Simulation summary

[DD-r²SCANH with spin-orbit coupling] BiNbO4 (space group Cc): calculated E_g = 4.80 eV; vs lab value: BiNbO4 (phase not stated): band gap 2.6 eV
[DFT-HSE06] CuO (space group P42/mmc): calculated E_g = 2.71 eV
[r²SCAN+rVV10] KNaHgSn (space group P2_1/m): calculated E_g = 0.00 eV
[DFT-r2SCAN] VPd2Ge3 (space group Pnma), treated as non-magnetic: calculated E_g = 0.00 eV
[DFT-r2SCAN] La4YTi4N10 (space group C2/m): calculated E_g = 0.00 eV
[DD-r²SCANH with spin-orbit coupling] Mg2NbN3 (space group Cmc2_1): calculated E_g = 4.37 eV
[DFT-r2SCAN] GaSi3 (space group Cmce): calculated E_g = 0.00 eV
[GW (G0W0@r²SCAN)] NaLiTi2H2F12 (space group C2/c): calculated E_g = 9.26 eV
[B3LYP] Ca3TbAlTi3O12 (space group Ibca) (remark: 4f levels left out): calculated E_g = 4.40 eV
[DFT-r2SCAN] Cs4BaI6 (space group R-3c): calculated E_g = 4.47 eV
[DFT-HSE06] Li5AlS4 (space group Pnma): calculated E_g = 4.22 eV
[DFT-HSE06] Na2NiCoO4 (space group Imma): calculated E_g = 1.33 eV
[DFT-HSE06] K3FeO2 (space group P4_12_12): calculated E_g = 2.63 eV
[HSEsol] half-Heusler YNiSb: calculated E_g = 0.45 eV
[DFT-r2SCAN] MnRe2O6 (space group P-31m): calculated E_g = 0.00 eV
[DFT-r2SCAN] YFe3Ir2 (space group P6/mmm): calculated E_g = 0.00 eV
[r²SCAN+rVV10] NiFeAl2S5 (space group Pnma): calculated E_g = 0.46 eV
[DFT-HSE06] BaCa2MnPHF4 (space group R3m): calculated E_g = 2.70 eV
[DFT-HSE06] KLiS (space group P4/nmm): calculated E_g = 4.26 eV
[r²SCAN+U] monoclinic WO2 (space group P21/c): calculated E_g = 1.20 eV
[DFT-r2SCAN] BaMgO2 (space group P4/nmm): calculated E_g = 3.19 eV
[DFT-HSE06] Zn2TcO4 (space group C2221): calculated E_g = 3.10 eV
[r²SCAN+rVV10] CoIn2Te4 (space group P-3m1): calculated E_g = 0.00 eV
[DFT-r2SCAN] LuAlO2F2 (space group C2/c): calculated E_g = 5.85 eV
[r²SCAN+U] Fe7(BF4)F20 (space group P1): calculated E_g = 2.49 eV
[DFT-HSE06] GdLuY2RuBr5 (space group P4_2/nnm): calculated E_g = 0.60 eV
[DFT-PBEsol] Cu3Sn (space group Pmma): calculated E_g = 0.00 eV; vs lab value: Cu3Sn (Cmcm): band gap 0 eV (metallic, no gap)
[r²SCAN+rVV10] YMnB (space group Cmcm): calculated E_g = 0.00 eV
[DFT-r2SCAN] Zn2Fe2Tc2O9 (space group P-3c1): calculated E_g = 1.16 eV
[DFT-r2SCAN] InVO4 (space group P2_1): calculated E_g = 2.22 eV
[r²SCAN+rVV10] MgRu3Sb3 (space group Pm): calculated E_g = 0.00 eV
[r²SCAN+rVV10] MgZnBeS3 (space group Cm): calculated E_g = 3.03 eV